First-principles data

According to r2SCAN meta-GGA, BaTa2O6 (P-31m) (+3% biaxial strain in the (11-20) plane, other dimensions held) has a mean distance to the nearest neighbour of 2.085 Å, a shortest distance from Ta to its first shell of neighbours of 1.993 Å and a longest distance from Ta to its first shell of neighbours of 2.009 Å.
According to OFR2, Cu2MgGeSSe3 (Cm) (at 2 GPa) has a volume of 20.8 Å³/atom.
At the GGA-PBEsol level, AlGeTi (No. 189) shows an elastic constant C13 of 81.84 GPa, an elastic constant C33 of 174.8 GPa, an elastic constant C44 of 36.37 GPa, a largest spin moment on one atom of 0.131 μB, a Poisson's ratio (Hill average) of 0.393 and a longitudinal speed of sound in a polycrystal of 5.487 km/s.
At the HISS level, Al$_3$N$_7$Sc$_4$ (No. 160) shows a computed smallest direct gap of 3.194 eV.
In experiments on unstrained O3Te (VF3-type rhombohedral (phase I, beta-O3Te), R-3c), the band gap is 3.25 eV (powder). At the evGW0@PBEsol level, O$_3$Te (No. 167) (-4.5% biaxial strain in the (11-20) plane, other dimensions held) shows a computed band gap of 4.10 eV.
At the PET-MAD-S 1.6 (machine-learned potential) level, NbWAu8 (Cmmm) shows a formation energy of 0.04 eV/atom.
At the SevenNet-l3i5 (machine-learned potential) level, CuGeSiZr (No. 129) shows a shear modulus (Hill average) of 51.19 GPa, a Young's modulus (Hill average) of 134.7 GPa, an elastic constant C11 of 187.1 GPa, an elastic constant C12 of 93.40 GPa, an elastic constant C13 of 96.90 GPa and an elastic constant C33 of 153.6 GPa.
At the PET-OMAD-S (machine-learned potential) level, LiZnN (F-43m) shows a longitudinal speed of sound in a polycrystal of 7.006 km/s, a transverse speed of sound in a polycrystal of 4.286 km/s and an elastic Debye temperature of 664.4 K.
At the MACE-MPA-0+D3(BJ) (machine-learned potential) level, ordered Mg$_{0.25}$Zn$_{0.75}$Te (No. 215) (-1.5% biaxial strain in the (110) plane) shows a volume of 29.3 Å³/atom.
At the GGA-PBEsol level, Co$_5$MnSb (No. 123) shows a bulk modulus of 192 GPa.
According to r2SCAN+D3(BJ), NaCl-type AsIn has a density of states within about 0.2 eV of the Fermi level of 0.529 states/eV per atom and a mean Fermi velocity of 8.053 10⁵ m/s.
According to r2SCAN meta-GGA, Ga$_3$In$_3$P$_4$Sb$_2$ (No. 156) (+1.5% shear strain between [11-20] and [1-100]) (remark: without LO-TO splitting) has a highest zone-center phonon frequency of 361 cm-1.
As measured, OZn (P63mc) has a highest zone-centre phonon of 551.7 cm⁻¹ (single crystal, 10 K, inelastic neutron scattering). According to N12, OZn (No. 160) (remark: without LO-TO splitting) has a highest zone-center phonon frequency of 549 cm-1.
According to PET-OMat-S (machine-learned potential), Ti2MoNi (P4/mmm) (remark: without LO-TO splitting) has a highest zone-center phonon frequency of 295 cm-1.
At the DFT-LDA level, Al$_3$Ru$_4$Zr (No. 123) shows a formation energy of -0.65 eV/atom.
According to GGA-PBEsol, Hg$_2$Mg$_4$S$_3$Te$_3$ (No. 1) (remark: doubtful) has a static dielectric constant of 11.1.
In experiments on C2Sr (I4/mmm), the volume is 19.09 Å³/atom (diffraction). According to r2SCAN meta-GGA, C$_2$Sr (No. 12) has a volume of 19.3 Å³/atom.
At the r2SCAN meta-GGA level, InN$_2$STi$_4$ (No. 187) shows a formation energy of -1.50 eV/atom.
At the GGA-PBEsol level, ordered In$_{0.2}$Ga$_{0.6}$Al$_{0.2}$N (No. 160) (+1.6% biaxial strain in the (0001) plane, other dimensions held) (remark: without LO-TO splitting) shows a highest zone-center phonon frequency of 741 cm-1.
According to r2SCAN meta-GGA, GaLi$_3$ (No. 225) has an electrons' mean free path at 300 K of 6.771 nm.
At the HSE06 hybrid DFT level, AlO$_2$Tl (No. 194) (remark: doubtful: it includes the strain energy of another functional's geometry) shows a formation energy of -1.98 eV/atom.
At the GGA-PBEsol level, Co$_5$Mo$_2$Pt (No. 38) shows an energy of mixing from MoCo3 and MoPt3 in the P63/mmc structure of 14.10 meV/atom, a Poisson's ratio (Hill average) of 0.296, a longitudinal speed of sound in a polycrystal of 6.273 km/s, a transverse speed of sound in a polycrystal of 3.376 km/s and an elastic Debye temperature of 492.8 K.
At the r2SCAN meta-GGA level, orthorhombic LaInO3 (Pnma) (-2.25% uniaxial strain along [100]) shows a computed band gap of 3.52 eV.
When CsIO3 (R3m) is measured, the band gap is 4.2 eV (powder). According to GGA-PBEsol, CsIO$_3$ (No. 160) (remark: doubtful: two programs disagree under PBEsol) has a computed band gap of 2.72 eV.